With PET-OMat-S (machine-learned potential), we obtain for L21 AlAu2Mn (remark: without LO-TO splitting) an ω_max(Γ) of 199 1/cm.
With LDA, we obtain for GeSi2 in Imm2 (+1.6% biaxial strain in the (001) plane, other dimensions held) a lowest optical phonon frequency at Γ (imaginary shown as negative) of 106.9 1/cm.
With optB88-vdW, we obtain for Ti2Cl3I3 in Amm2 (+1% uniaxial strain along [100]) a net magnetic moment μ of 0.0 μ_B/atom.
Calculations on NbTaCu2S6 in Pmc21 with PET-OMAD-S (machine-learned potential) yield an arithmetic mean of the Voigt and Reuss shear moduli of 24.58 GPa and an aggregate Young's modulus Y (VRH) of 63.11 GPa.
Calculations on ZnHg2Cd2Se5 in Imm2 with LDA yield a lowest optical phonon frequency at Γ (imaginary shown as negative) of 10.35 1/cm.
With HSEsol, we obtain for TiCdLa2O6 in Fm-3m a computed min. direct gap of 4.159 eV.
Calculations on SnBa2O4 in Pnma with vdW-DF-cx (remark: doubtful: it includes the strain energy of another functional's geometry) yield a ΔEf of -2.5 eV per atom.
With PBEsol+D3, we obtain for Na3SI in Pm-3m (started as R32) a ΔEf of -1.4 eV per atom.
With EAM (force field), we obtain for Al2CuTi3 in P2/m a compression modulus of 100 GPa.
With GW (G0W0@PBE), we obtain for YAlPAs in R3m (on the lattice of InAlPAs) a computed min. direct gap of 2.314 eV.
Calculations on GaInPAs in P3m1 (-2.4% biaxial strain in the (0001) plane) with MACE-MPA-0 (machine-learned potential) yield an E_strain of 11.66 meV/atom and a half-trace of the in-plane stress tensor (compression negative) of -3.175 GPa.
Calculations on tetragonal TiPbO3 in P4mm (-1% biaxial strain in the (110) plane) with PBEsol (remark: without LO-TO splitting) yield an ω_max(Γ) of 640 1/cm. Measurements on unstrained TiPbO3 (tetragonal perovskite, P4mm) find a highest zone-centre phonon of 626.8 cm⁻¹ (ceramic, 300 K, unpolarised Raman).
Calculations on Ta2O5 in Pbam with PBE yield a ΔEf of -2.8 eV per atom. Experimentally, Ta2O5 (phase not stated) has a formation enthalpy of -488.8 kcal/mol (298 K, combustion calorimetry).
Calculations on NiCoFe3 in Fmm2 with PBEsol (remark: doubtful) yield a density of electronic states g(E) within roughly 0.2 eV on either side of the Fermi level of 0.888 states/eV per atom.
With WC, we obtain for Ga2InYN4 in I-4 a computed min. direct gap of 1.500 eV.
Calculations on In2SeS in P-6m2 with LDA (remark: doubtful: it includes the strain energy of another functional's geometry) yield a ΔEf of -0.5 eV per atom.
With PBE0, we obtain for YCs3Br6 in Fm-3m (at 1.5 GPa) a computed min. direct gap of 6.133 eV.
With GW (G0W0@PBE), we obtain for PtK2C2 in P-3m1 a computed electronic band gap of 1.3 eV.
With PET-MAD-S 1.6 (machine-learned potential), we obtain for HgS in P63mc (remark: without LO-TO splitting) an ω_max(Γ) of 279 1/cm. When HgS (cinnabar, P3121) is measured, the highest zone-centre phonon is 347.6 cm⁻¹ (powder, Raman spectroscopy).
Calculations on cubic perovskite MnKF3 in Pm-3m with PBE (remark: not the ground state) yield a ΔEf of -2.6 eV per atom.
With PBEsol, we obtain for Ag2V3S6Te in P-62m (+2.4% uniaxial strain along [1-100]) a computed electronic band gap of 0.0 eV.
With PBE, we obtain for In3NAs2 in Imm2 a computed electronic band gap of 0.0 eV.
Calculations on Ga4NSb3 in Amm2 with SCAN yield a density of electronic states g(E) within roughly 0.2 eV on either side of the Fermi level of 0.286 states/eV per atom.
Calculations on an isolated sheet of ScSbS3 with PBE (remark: doubtful) yield an EA of 3.9 eV.
With PBE, we obtain for CrWO6 in Pm a computed electronic band gap of 1.8 eV.
With HSE06, we obtain for zinc-blende BeSe in F-43m a computed min. direct gap of 5.370 eV. When BeSe (F-43m) is measured, the smallest direct gap is 5.5 eV (zincblende, direct gap at zone centre).
With r²SCAN, we obtain for InB3N4 in Imm2 (remark: doubtful: it includes the strain energy of another functional's geometry) a ΔEf of -0.2 eV per atom.
With PET-OMAD-S (machine-learned potential), we obtain for Ru5Pt3 in Pmm2 (+1% uniaxial strain along [100]) a volume of 14 Å³ per atom.
With r2SCAN+rVV10, we obtain for Al2Ga3InAs6 in P3m1 (+0.5% biaxial strain in the (11-20) plane) a hole effective mass mh* harmonically averaged over directions of 0.209 m_0.
With PBE, we obtain for In7AlAs3Sb5 in P3m1 (remark: doubtful: it includes the strain energy of another functional's geometry) a ΔEf of -0.1 eV per atom.
Calculations on spinel Y2CdS4 in Fd-3m (at 1.5 GPa) with r²SCAN yield an ε(0) of 13.
Calculations on GaBSb2 in R3m with MACE-MPA-0 (machine-learned potential) yield a volume of 24 Å³ per atom.